First-principles data

Q: What does DFT-PBEsol give for Mg2Co5O7 in Imm2?
A: The magnetic moment is 1.1 μB/atom.

Q: What does DFT (r2SCAN) give for Gd₂CN₂O₂ in P3̄m1 (+0.8% (0001) biaxial strain)?
A: The magnetic moment is 2.0 μB/atom.

Task: estimate the r2SCAN+rVV10 result for CsCl-type cobalt monosilicide in Pm3̄m.
Answer: magnetic moment 0.5 μB/atom

Q: What does DFT (LDA) give for Fe₄CoAl₂ in R3̄m (under 2 GPa)?
A: The magnetic moment is 1.0 μB/atom.

Task: estimate the DFT (r2SCAN) result for ZrMn4In in F-43m (spins up-up-down-down).
Answer: magnetic moment 0.0 μB/atom

Q: What does DFT-PBEsol give for InMnGaCl₆ in P312 (opposite spins on successive (101̄1) layers)?
A: The magnetic moment is 0.0 μB/atom.

Task: estimate the OFR2 result for fct CoPt (-0.75% (001) biaxial strain).
Answer: magnetic moment 1.1 μB/atom
As measured, unstrained CoPt (P4/mmm) has a net moment of 1.2 μB/atom.

Q: What does DFT-PBEsol give for MoFeCo₄Al₂ in R3̄m?
A: The magnetic moment is 1.0 μB/atom.

Task: estimate the DFT (r2SCAN) result for PuAl₃ in R3̄m (remark: not the ground state).
Answer: magnetic moment 1.3 μB/atom

Q: What does DFT (r2SCAN) give for SmCoSi in P4/nmm (under 6 GPa)?
A: The magnetic moment is 2.0 μB/atom.

Task: estimate the DFT (r2SCAN) result for HfFeHg₄ in F4̄3m.
Answer: magnetic moment 0.3 μB/atom

Q: What does GAM give for antiperovskite tetracobalt nitride (+2.25% (001) biaxial strain)?
A: The magnetic moment is 1.4 μB/atom.

Task: estimate the r2SCAN+rVV10 result for TiVPtS₆ in Cm (-2% (010) biaxial strain).
Answer: magnetic moment 0.1 μB/atom

Q: What does DFT (r2SCAN) give for Mn₇S₂Te₅ in R3m?
A: The magnetic moment is 2.5 μB/atom.

Task: estimate the HISS result for MnCo₃ in P6₃/mmc (in the WCo₃ lattice) (remark: doubtful: a control may not isolate what it is meant to, or may not be quite as described).
Answer: magnetic moment 2.5 μB/atom
In the lab, unstrained Co0.75Mn0.25 (alloy, Fm-3m) shows a saturation moment per atom of 0.5 μB (magnetisation).

Q: What does DFT (r2SCAN) give for PdPtFeTe6 in P312?
A: The magnetic moment is 0.1 μB/atom.

Task: estimate the AM05 result for Fe₆PtNi in P4/mmm (P4/mmm-type order, 33% pairs of dissimilar atoms).
Answer: magnetic moment 2.1 μB/atom

Task: estimate the HSEsol result for KMoBr₆ in R3̄m (in the RbMoBr₆ lattice).
Answer: magnetic moment 0.1 μB/atom

Task: estimate the DFT (r2SCAN) result for LaMn₂Si₂N in Cmmm.
Answer: magnetic moment 0.0 μB/atom

Q: What does DFT (r2SCAN) give for RbNaLiNiO₂ in I4̄m2?
A: The magnetic moment is 0.2 μB/atom.

Q: What does HSE03 give for PtMn in P4/mmm (+2% biaxial strain in the (100) plane)?
A: The magnetic moment is 0.0 μB/atom.

Task: estimate the DFT (r2SCAN) result for Ca₂RuBiO₆ in C2/m.
Answer: magnetic moment 0.3 μB/atom

Task: estimate the optB88-vdW result for SrMn₂Te₃ in P3̄m1 (remark: not the ground state).
Answer: magnetic moment 1.6 μB/atom

Q: What does DFT (LDA) give for HfPdNiGa in F4̄3m (in the TiPdNiGa lattice)?
A: The magnetic moment is 0.0 μB/atom.